First-principles data

At the AM05 level, MgHf$_{2}$Ir$_{3}$ (space group P4/mmm) shows a volume per atom of 16.3 Å³ per atom.
At the AM05 level, Al$_{2}$Si$_{2}$O$_{7}$ (space group C2/m) shows a volume per atom of 9.9 Å³ per atom.
In experiments on NbB (Cmcm), the volume is 11.39 Å³/atom (diffraction). According to vdW-DF3-opt2, CrB-type NbB (space group Cmcm) has a volume per atom of 11.4 Å³ per atom.
According to HSE, La$_{5}$YAu$_{4}$Cd$_{2}$ (space group I4mm) has a volume per atom of 27.6 Å³ per atom.